Simulation summary

At the r2SCAN+rVV10 level, Ag3Na2RbAs2 (space group R-3m) shows an electron effective mass mn* (density of states) of 0.43 m0, a NC (300 K) of 7.1e+18 per cm³, an energy of the next conduction band above the lowest one of 0.76 eV, an effective hole mass of 0.43 m0, a hole DOS mass mdh of 0.72 m0 and a hole effective density of states (Nv) at 300 K of 1.5e+19 per cm³.

According to DFT (r2SCAN), AuAcSbH (space group P3m1) has an electron effective mass mn* (density of states) of 0.32 m0, a NC (300 K) of 4.5e+18 per cm³, an energy of the next conduction band above the lowest one of 2.08 eV, an effective hole mass of 0.13 m0, a hole DOS mass mdh of 0.28 m0 and a hole effective density of states (Nv) at 300 K of 3.7e+18 per cm³.

According to r2SCAN+rVV10, Tl2GeCl4 (space group I4/mmm) has an electron effective mass mn* (density of states) of 1.4 m0, a NC (300 K) of 4e+19 per cm³, an energy of the next conduction band above the lowest one of 0.00 eV, an effective hole mass of 0.18 m0, a hole DOS mass mdh of 0.47 m0 and a hole effective density of states (Nv) at 300 K of 8.1e+18 per cm³.

According to r2SCAN+rVV10, CaSr2As2 (space group P-3m1) has an electron effective mass mn* (density of states) of 0.68 m0, a NC (300 K) of 1.4e+19 per cm³, an energy of the next conduction band above the lowest one of 1.41 eV, an effective hole mass of 0.42 m0, a hole DOS mass mdh of 0.74 m0 and a hole effective density of states (Nv) at 300 K of 1.6e+19 per cm³.

At the r2SCAN+rVV10 level, Cs2NaAsS4 (space group C2/m) shows an electron effective mass mn* (density of states) of 2.0 m0, a NC (300 K) of 7e+19 per cm³, an energy of the next conduction band above the lowest one of 0.01 eV, an effective hole mass of 1.9 m0, a hole DOS mass mdh of 3.4 m0 and a hole effective density of states (Nv) at 300 K of 1.6e+20 per cm³.

At the DFT (r2SCAN) level, CoSbSe (space group P2_13) shows an electron effective mass mn* (density of states) of 4.5 m0, a NC (300 K) of 2.4e+20 per cm³, an energy of the next conduction band above the lowest one of 0.00 eV, an effective hole mass of 0.54 m0, a hole DOS mass mdh of 2.8 m0 and a hole effective density of states (Nv) at 300 K of 1.2e+20 per cm³.

According to DFT (r2SCAN), PbCdOCl2 (space group P21/c) has an electron effective mass mn* (density of states) of 0.86 m0, a NC (300 K) of 2e+19 per cm³, an energy of the next conduction band above the lowest one of 0.30 eV, an effective hole mass of 3.2 m0, a hole DOS mass mdh of 4.5 m0 and a hole effective density of states (Nv) at 300 K of 2.4e+20 per cm³.

At the DFT (r2SCAN) level, RhKCs2H6 (space group Fm-3m) shows an electron effective mass mn* (density of states) of 2.2 m0, a NC (300 K) of 8.2e+19 per cm³, an energy of the next conduction band above the lowest one of 1.25 eV, an effective hole mass of 29 m0, a hole DOS mass mdh of 35 m0 and a hole effective density of states (Nv) at 300 K of 5.3e+21 per cm³.

According to r2SCAN+rVV10, C11H15N3O3 (space group P21) has an electron effective mass mn* (density of states) of 13 m0, a NC (300 K) of 1.2e+21 per cm³, an energy of the next conduction band above the lowest one of 0.00 eV, an effective hole mass of 14 m0, a hole DOS mass mdh of 14 m0 and a hole effective density of states (Nv) at 300 K of 1.3e+21 per cm³.

At the DFT (r2SCAN) level, PaGaBaO5 (space group C2/c) shows an electron effective mass mn* (density of states) of 22 m0, a NC (300 K) of 2.5e+21 per cm³, an energy of the next conduction band above the lowest one of 0.00 eV, an effective hole mass of 2.4 m0, a hole DOS mass mdh of 3.8 m0 and a hole effective density of states (Nv) at 300 K of 1.9e+20 per cm³.

According to r2SCAN+U+rVV10, CsLiFe2Br8 (space group C2/m) has an electron effective mass mn* (density of states) of 15 m0, a NC (300 K) of 1.5e+21 per cm³, an energy of the next same-spin conduction band above the lowest conduction band of 0.00 eV, an effective hole mass of 3.0 m0, a hole DOS mass mdh of 4.2 m0 and a hole effective density of states (Nv) at 300 K of 2.1e+20 per cm³.

At the DFT (r2SCAN) level, VMgTlO4 (space group F-43m) shows an electron effective mass mn* (density of states) of 7.3 m0, a NC (300 K) of 4.9e+20 per cm³, an energy of the next conduction band above the lowest one of 0.10 eV, an effective hole mass of 2.7 m0, a hole DOS mass mdh of 13 m0 and a hole effective density of states (Nv) at 300 K of 1.2e+21 per cm³.

At the r2SCAN+rVV10 level, Zn2In2S5 (space group R3m) shows an electron effective mass mn* (density of states) of 0.17 m0, a NC (300 K) of 1.8e+18 per cm³, an energy of the next conduction band above the lowest one of 0.94 eV, an effective hole mass of 0.88 m0, a hole DOS mass mdh of 2.2 m0 and a hole effective density of states (Nv) at 300 K of 8.1e+19 per cm³.

At the r2SCAN+rVV10 level, SnCdNa2Br6 (space group R3) shows an electron effective mass mn* (density of states) of 1.6 m0, a NC (300 K) of 5.2e+19 per cm³, an energy of the next conduction band above the lowest one of 1.26 eV, an effective hole mass of 1.9 m0, a hole DOS mass mdh of 4.5 m0 and a hole effective density of states (Nv) at 300 K of 2.4e+20 per cm³.

According to r2SCAN+rVV10, Er2SmNa3Te6 (space group C2/m) has an electron effective mass mn* (density of states) of 1.3 m0, a NC (300 K) of 3.5e+19 per cm³, an energy of the next conduction band above the lowest one of 0.30 eV, an effective hole mass of 0.52 m0, a hole DOS mass mdh of 1.0 m0 and a hole effective density of states (Nv) at 300 K of 2.6e+19 per cm³.

Experimentally, NiLuSb (F-43m) has a hole mass of 1.2 m_e (300 K, density-of-states mass). At the DFT (r2SCAN) level, half-Heusler NiLuSb shows an electron effective mass mn* (density of states) of 2.6 m0, a NC (300 K) of 1e+20 per cm³, an energy of the next conduction band above the lowest one of 1.69 eV, an effective hole mass of 0.30 m0, a hole DOS mass mdh of 0.93 m0 and a hole effective density of states (Nv) at 300 K of 2.3e+19 per cm³.

At the r2SCAN+U level, FeBPO6H2 (space group P3_221) shows an electron effective mass mn* (density of states) of 13 m0, a NC (300 K) of 1.1e+21 per cm³, an energy of the next same-spin conduction band above the lowest conduction band of 0.00 eV, a separation between Ec↑ and Ec↓ of 0.50 eV, an effective hole mass of 14 m0 and a hole DOS mass mdh of 11 m0.

According to DFT (r2SCAN), VCeKO5 (space group C2/c) has an electron effective mass mn* (density of states) of 35 m0, a NC (300 K) of 5.2e+21 per cm³, an energy of the next conduction band above the lowest one of 0.00 eV, an effective hole mass of 2.0 m0, a hole DOS mass mdh of 6.9 m0 and a hole effective density of states (Nv) at 300 K of 4.5e+20 per cm³.

According to r2SCAN+rVV10, C2H6KNO4S2 (space group P2_1/c) has an electron effective mass mn* (density of states) of 0.66 m0, a NC (300 K) of 1.3e+19 per cm³, an energy of the next conduction band above the lowest one of 0.43 eV, an effective hole mass of 19 m0, a hole DOS mass mdh of 17 m0 and a hole effective density of states (Nv) at 300 K of 1.7e+21 per cm³.

According to DFT (r2SCAN), Na2CrO4·4H2O (space group P21/c) has an electron effective mass mn* (density of states) of 18 m0, a NC (300 K) of 2e+21 per cm³, an energy of the next conduction band above the lowest one of 0.00 eV, a hole DOS mass mdh of 28 m0, a hole effective density of states (Nv) at 300 K of 3.7e+21 per cm³ and an energy separation ΔE to the next valence band of 0.00 eV.

At the r2SCAN+rVV10 level, AgBaSb (space group P6_3/mmc) shows an electron effective mass mn* (density of states) of 0.98 m0, a NC (300 K) of 2.4e+19 per cm³, an energy of the next conduction band above the lowest one of 0.15 eV, an effective hole mass of 0.16 m0, a hole DOS mass mdh of 0.31 m0 and a hole effective density of states (Nv) at 300 K of 4.2e+18 per cm³.

According to DFT (r2SCAN), Pu2CeO6 (space group P-3m1) has an electron effective mass mn* (density of states) of 7.9 m0, a NC (300 K) of 5.5e+20 per cm³, an energy of the next same-spin conduction band above the lowest conduction band of 0.00 eV, a separation between Ec↑ and Ec↓ of 0.15 eV, an effective hole mass of 3.2 m0 and a hole DOS mass mdh of 2.0 m0.

At the r2SCAN+rVV10 level, TcH2Br6 (space group C2/c) shows an electron effective mass mn* (density of states) of 14 m0, a NC (300 K) of 1.3e+21 per cm³, an energy of the next same-spin conduction band above the lowest conduction band of 0.00 eV, an effective hole mass of 19 m0, a hole DOS mass mdh of 11 m0 and a hole effective density of states (Nv) at 300 K of 9.2e+20 per cm³.

According to r2SCAN+U, Na3CrO4 (space group P21) has an electron effective mass mn* (density of states) of 13 m0, a NC (300 K) of 1.2e+21 per cm³, an energy of the next same-spin conduction band above the lowest conduction band of 0.00 eV, a separation between Ec↑ and Ec↓ of 0.86 eV, an effective hole mass of 10 m0 and a hole DOS mass mdh of 7.3 m0.

According to r2SCAN+rVV10, C15H15N5O2 (space group P-1) has an electron effective mass mn* (density of states) of 10 m0, a NC (300 K) of 8.4e+20 per cm³, an energy of the next conduction band above the lowest one of 0.16 eV, an effective hole mass of 5.8 m0, a hole DOS mass mdh of 8.6 m0 and a hole effective density of states (Nv) at 300 K of 6.3e+20 per cm³.

At the r2SCAN+rVV10 level, C9H14N2O6 (space group P2_1) shows an electron effective mass mn* (density of states) of 13 m0, a NC (300 K) of 1.2e+21 per cm³, an energy of the next conduction band above the lowest one of 0.00 eV, an effective hole mass of 2.9 m0, a hole DOS mass mdh of 3.0 m0 and a hole effective density of states (Nv) at 300 K of 1.3e+20 per cm³.

At the DFT (r2SCAN) level, CaAl2SiO6 (space group C2) shows an electron effective mass mn* (density of states) of 0.45 m0, a NC (300 K) of 7.7e+18 per cm³, an energy of the next conduction band above the lowest one of 1.87 eV, an effective hole mass of 20 m0, a hole DOS mass mdh of 19 m0 and a hole effective density of states (Nv) at 300 K of 2.1e+21 per cm³.

According to r2SCAN+rVV10, TmPm2Rb3Te6 (space group C2/m) has an electron effective mass mn* (density of states) of 1.3 m0, a NC (300 K) of 3.9e+19 per cm³, an energy of the next conduction band above the lowest one of 0.19 eV, an effective hole mass of 0.54 m0, a hole DOS mass mdh of 1.0 m0 and a hole effective density of states (Nv) at 300 K of 2.6e+19 per cm³.

According to r2SCAN+rVV10, Nb2CaF12 (space group C2) has an electron effective mass mn* (density of states) of 23 m0, a NC (300 K) of 2.7e+21 per cm³, an energy of the next conduction band above the lowest one of 0.00 eV, an effective hole mass of 47 m0, an in-plane hole effective mass of 37 m0 and a hole DOS mass mdh of 31 m0.

At the r2SCAN+U level, CrK2O3 (space group C2/c) shows an electron effective mass mn* (density of states) of 6.6 m0, a NC (300 K) of 4.3e+20 per cm³, an energy of the next same-spin conduction band above the lowest conduction band of 0.04 eV, a separation between Ec↑ and Ec↓ of 0.79 eV, an effective hole mass of 21 m0 and a hole DOS mass mdh of 13 m0.

At the r2SCAN+U level, NiVB2O6 (space group P-1) shows an electron effective mass mn* (density of states) of 21 m0, a NC (300 K) of 2.4e+21 per cm³, an energy of the next same-spin conduction band above the lowest conduction band of 0.13 eV, an effective hole mass of 11 m0, a hole DOS mass mdh of 12 m0 and a hole effective density of states (Nv) at 300 K of 1.1e+21 per cm³.

At the r2SCAN+rVV10 level, C11H9FN2O5 (space group P-1) shows an electron effective mass mn* (density of states) of 6.9 m0, a NC (300 K) of 4.5e+20 per cm³, an energy of the next conduction band above the lowest one of 0.02 eV, an effective hole mass of 12 m0, a hole DOS mass mdh of 14 m0 and a hole effective density of states (Nv) at 300 K of 1.4e+21 per cm³.